Computed values

tetragonal HgInP2 (P-4m2, no. 115) by r2SCAN+rVV10 -> volume 25.0 Å³ per atom
rhombohedral RbYSe2 (R-3m, no. 166) by DFT-r2SCAN -> volume 30.7 Å³ per atom
Gd3LuPa4O16 (P-4m2), ion: H, by: interstitial, directions: 3 by a search for hops corrected in HSE06 (with a learned potential, which alone relaxed some or all structures) -> migration barrier for interstitial H in all three directions, by HSE06 0.34 eV
orthorhombic Ba6ZnSnO2(010) surface (Pmma, no. 51) by DFT-r2SCAN (remark: on the Ba side of (010), N next to Ba, H to O) -> energy of NH3's fragments side by side in r2SCAN -0.64 eV
Ti3P2SI (P3m1) by r2SCAN+D4 (remark: the magnetic order is undecided) -> net moment 0.00 μB per atom
CsAgSiTe3 (Cmcm) by r2SCAN+rVV10 -> energy of formation -0.45 eV per atom
trigonal Be4Si3BC3N (P3m1, no. 156) by HSE06 with spin-orbit coupling -> excess of the least direct gap over the band gap by HSE06 with spin-orbit coupling 2.74 eV, narrowing of HSE06's band gap by spin-orbit coupling 0.01 eV
orthorhombic dicalcium silicide by DFT-r2SCAN -> volume 27.5 Å³ per atom
PbFCl-type calcium hydride chloride by DFT-r2SCAN -> volume 16.7 Å³ per atom [experiment: volume 16.96 Å³/atom (diffraction)]
orthorhombic ordered Mg0.5Hg0.5Te (Pmc21, no. 26) by r2SCAN+rVV10 -> density 5.85 g/cm³, energy above competing phases 18 meV/atom, cohesive energy 2.47 eV/atom
orthorhombic Ba3AuO4 (Pmma, no. 51), V_O (q = 0), O-rich by DFT-r2SCAN -> defect formation energy 2.15 eV
tetragonal LaB2C2(001) surface (P4/mbm, no. 127), slab: large by RPBE -> adsorption energy of H by RPBE -0.42 eV
monoclinic FeRhSi2 (P21, no. 4), V_Fe (q = 0), Fe-rich by DFT-r2SCAN -> defect formation energy 0.76 eV
monoclinic WMo2Al8 (C2/m, no. 12) by DFT-r2SCAN -> energy of formation -0.31 eV per atom
BiIn2O3F3 (P21/c), interstitial H by a hydrogen-like model (on r2SCAN+rVV10's band mass) (remark: a hydrogen-like estimate) -> interstitial hydrogen's donor level below the conduction-band bottom, by DD-RSH-CAM 0.02 eV, defect's deepest level by DD-RSH-CAM, from the nearer band edge 0.02 eV
monoclinic Rh2TiIn (C2/m, no. 12) by DFT-PBEsol -> energy of formation -0.65 eV per atom